Computed values

CdZnSeTe (space group P3m1); HSE06 hybrid DFT; calculated band-gap energy 0.72 eV
TiTaCo6 (space group P4/mmm); SevenNet-l3i5 (machine-learned potential) (remark: without LO-TO splitting); highest Γ-point phonon frequency 257 cm^-1
As<sub>2</sub>Mg<sub>4</sub>Se (space group P-6m2, no. 187); revTPSS; calculated band-gap energy 0.78 eV
ilmenite BiNaO<sub>3</sub> (space group R-3, no. 148), at 6 GPa; DFT (PBE) (remark: doubtful); calculated smallest valence-to-conduction band gap at the same k-point 1.432 eV
Ag5CuSn2 (space group Pm), +1% uniaxial strain along [001]; DFT (PBEsol); DOS near E<sub>F</sub> (about ±0.2 eV) 0.260 states/eV per atom
Cd<sub>2</sub>In<sub>3</sub>O<sub>8</sub>Sc (space group R-3m, no. 166); MACE-MPA-0 (machine-learned potential) (remark: without LO-TO splitting); highest Γ-point phonon frequency 574 cm^-1
BiInS<sub>2</sub> (space group P3m1, no. 156); HSE06 hybrid DFT; calculated band-gap energy 1.51 eV
MgPbS<sub>2</sub> (space group R3m, no. 160), at 2 GPa; DFT-LDA; unit-cell parameter a 3.959 Å; unit-cell edge length c 22.81 Å; calculated density 4.757 g/cm³; average nearest-neighbour interatomic distance 2.482 Å; distance from lead to the closest atom in its first coordination shell 2.698 Å; maximum first-shell bond length around lead 2.698 Å
AlNbO<sub>4</sub> (space group P2/c, no. 13); DFT (PBEsol); static k value 22.6 [lab value: AlNbO4 (C2/m): static permittivity 12 (ceramic, microwave frequency)]
ordered In<sub>0.5</sub>Ga<sub>0.25</sub>Al<sub>0.25</sub>N (space group R3m, no. 160); DFT-LDA; electron effective mass m* 0.10 m_e
Al<sub>3</sub>As<sub>2</sub>P (space group Imm2, no. 44); DFT (PBEsol); calculated density 3.292 g/cm³; average nearest-neighbour interatomic distance 2.400 Å; unit-cell parameter a 3.966 Å; length of lattice vector b 11.89 Å; unit-cell edge length c 5.601 Å; mean Al-site bond distance (CN = 4) 2.427 Å
Co<sub>6</sub>Pd (space group C2/m, no. 12), -2.4% biaxial strain in the (001) plane; DFT (PBEsol); volume 10.8 Å³ per atom
CoKO<sub>2</sub> (space group Cmme, no. 67); DFT-LDA (remark: doubtful: the gap is so narrow that the bands may be inverted); reciprocal of the direction-averaged inverse hole effective mass 0.826 m_e
PtRu (space group P-6m2, no. 187), +1.5% biaxial strain in the (11-20) plane; DFT (PBEsol); volume 14.4 Å³ per atom
ordered In<sub>0.5</sub>Al<sub>0.5</sub>Sb (space group P3m1, no. 156), +0.75% uniaxial strain along [11-20]; r2SCAN meta-GGA; volume 32.4 Å³ per atom
Bi2CoAlO6 (space group Pmm2), -1.6% biaxial strain in the (001) plane; rev-vdW-DF2 (remark: not the ground state); unit-cell parameter a 3.622 Å; length of lattice vector b 7.264 Å; unit-cell edge length c 4.769 Å; calculated density 7.938 g/cm³; average nearest-neighbour interatomic distance 1.924 Å; distance from bismuth to the closest atom in its first coordination shell 2.274 Å
PbSi (space group F-43m, no. 216); DFT (PBEsol) (remark: doubtful: it includes the strain energy of another functional's geometry); ΔE relative to I-4m2 -48.10 meV/atom
GeHf<sub>2</sub>MgO<sub>6</sub> (space group R3, no. 146); LDA+U; reciprocal of the direction-averaged inverse hole effective mass 5.601 m_e
Ge<sub>3</sub>Si<sub>2</sub>Sn (space group P3m1, no. 156), +2.4% uniaxial strain along [1-100], other dimensions held; DFT (PBEsol); DOS near E<sub>F</sub> (about ±0.2 eV) 0.046 states/eV per atom; E<sub>strain</sub> 5.154 meV/atom; axial stress under uniaxial loading (tensile positive) 2.948 GPa
Al<sub>2</sub>CoGeNi<sub>2</sub> (space group P4mm, no. 99), +2.4% uniaxial strain along [110], other dimensions held; DFT (PBE); DOS near E<sub>F</sub> (about ±0.2 eV) 0.514 states/eV per atom; spin polarization around the Fermi energy -8.16 %; max. atomic spin moment m<sub>s</sub> 0.654 μB; E<sub>strain</sub> 5.122 meV/atom; axial stress under uniaxial loading (tensile positive) 5.386 GPa
InN<sub>3</sub>Sc<sub>2</sub> (space group P-3m1, no. 164), +1.6% biaxial strain in the (0001) plane; DFT (PBE); relative change in the (0001) interplanar spacing -0.780 %
Ru (space group Im-3m); DFT (PBE); DOS at the Fermi level 1.951 states/eV per atom
CGeSi<sub>2</sub> (space group Pm, no. 6); DFT (PBE); DOS near E<sub>F</sub> (about ±0.2 eV) 0.163 states/eV per atom
frankdicksonite (BaF<sub>2</sub>); PET-MAD-S 1.6 (machine-learned potential); longitudinal wave speed c<sub>L</sub> in a polycrystal 4.488 km/s; polycrystalline transverse sound velocity 2.404 km/s; Debye temperature from elastic constants 295.6 K [lab value: longitudinal speed of sound 4.342 km/s (fluorite, 298 K, Hill average, pulse superposition), transverse speed of sound 2.28 km/s (fluorite, polycrystal), Debye temperature 282 K (from elastic constants, ultrasonic elastic constants at low temperature)]
BaO<sub>2</sub>Pt (space group R-3m, no. 166); DFT (PBEsol); volume 22.5 Å³ per atom
GeSe<sub>6</sub>SiSn (space group Cc, no. 9); r2SCAN meta-GGA; heat of formation -0.36 eV/atom
cubic Laves phase CaPd<sub>2</sub>; revTPSS; volume 18.6 Å³ per atom
C<sub>3</sub>GeSn<sub>4</sub> (space group Amm2, no. 38); DFT (PBEsol); volume 18.8 Å³ per atom
GeNiTiV (space group Pmn2<sub>1</sub>, no. 31); PET-OMat-S (machine-learned potential); heat of formation -0.32 eV/atom
spinel CoCr2O4 (space group Fd-3m); DFT-LDA; magnetic moment per atom 0.42 μ_B/atom [lab value: saturation moment per atom 0.0257 μB (spinel, 4 K)]
ordered Ge<sub>0.2</sub>Si<sub>0.8</sub>C (space group Cm, no. 8), +3% biaxial strain in the (100) plane; DFT (PBEsol); DOS near E<sub>F</sub> (about ±0.2 eV) 0.119 states/eV per atom; E<sub>strain</sub> 12.09 meV/atom; mean in-plane normal stress in the tension-positive convention 6.006 GPa
Bi<sub>2</sub>GeS<sub>2</sub>Te<sub>2</sub> (space group Imm2, no. 44), at 1.5 GPa; DFT (PBE); volume 29.6 Å³ per atom